Hg$_2$Cd$_3$S$_2$Se$_3$ [R3m]
functional: PET-OMat-S (machine-learned potential)
bulk modulus: 46 GPa

Laves phase CsBi$_2$ [Fd$\bar{3}$m], using the RbBi$_2$ cell parameters
functional: DFT-LDA
bulk modulus: 40 GPa

W$_3$ZrN$_4$ [P3m1]
functional: PET-OMat-S (machine-learned potential)
bulk modulus: 241 GPa

cubic gallium phosphide
functional: PBE+D3
bulk modulus: 82 GPa
measured: bulk modulus = 88.7 GPa

Al$_3$P$_2$As [Cc]
functional: PET-MAD-S 1.6 (machine-learned potential)
bulk modulus: 75 GPa

In2AlSb3 [I-4m2]
functional: DFT (PBEsol)
bulk modulus: 46 GPa

AuGaAlP₃ [No. 156]
functional: PET-OMat-S (machine-learned potential)
bulk modulus: 79 GPa

α-iron
functional: DFT (PBEsol)
bulk modulus: 218 GPa
measured: bulk modulus = 168 GPa (293 K)

c-silicon
functional: Stillinger-Weber (force field)
bulk modulus: 101 GPa
measured: bulk modulus = 99 GPa (diamond)

GeSi$_7$C$_8$ [P3m1]
functional: PET-OMat-S (machine-learned potential)
bulk modulus: 203 GPa

fcc rubidium
functional: DFT (PBEsol)
bulk modulus: 3 GPa
measured: Rb (phase not stated): bulk modulus = 2.6 GPa (single crystal, 80 K, derived from single-crystal elastic constants)

ZrHfN$_2$ [P4/mmm], using the ZrTiN$_2$ cell parameters
functional: MACE-MPA-0 (machine-learned potential)
bulk modulus: 397 GPa

Cu$_2$CdPbTe$_4$ [I$\bar{4}$2m]
functional: PET-OMat-S (machine-learned potential)
bulk modulus: 42 GPa

MgHgSe2 [P3m1]
functional: DFT (PBEsol)
bulk modulus: 49 GPa

BaPt$_2$Se$_3$ [P4$_1$2$_1$2]
functional: SevenNet-l3i5 (machine-learned potential)
bulk modulus: 46 GPa

CdHg4S5 [I-4m2]
functional: MACE-MPA-0+D3(BJ) (machine-learned potential)
bulk modulus: 56 GPa

In$_8$P$_5$As$_3$ [Pm]
functional: GFN1-xTB (tight binding)
bulk modulus: 62 GPa

AuGaAl [F$\bar{4}$3m], using the CuGaAl cell parameters
functional: SevenNet-l3i5 (machine-learned potential)
bulk modulus: 184 GPa

rock-salt NbC [Fm-3m]
functional: SevenNet-l3i5 (machine-learned potential)
bulk modulus: 297 GPa
measured: bulk modulus = 300 GPa (ultrasonic)

Ca$_3$CTe [Pm$\bar{3}$m]
functional: TPSS
bulk modulus: 44 GPa

Ta2SiGe [Pmmm]
functional: PET-MAD-S 1.6 (machine-learned potential)
bulk modulus: 175 GPa

CsI [Fm-3m]
functional: PET-OMAD-S+D3(BJ) (machine-learned potential)
bulk modulus: 12 GPa
measured: CsI (B2 (CsCl-type), Pm-3m): bulk modulus = 11.9 GPa

fcc iridium [Fm$\bar{3}$m]
functional: DFT (r2SCAN)
bulk modulus: 378 GPa
measured: bulk modulus = 358 GPa (fcc)

LiBiTi$_2$O$_6$ [P4/mmm]
functional: MACE-MPA-0 (machine-learned potential)
bulk modulus: 169 GPa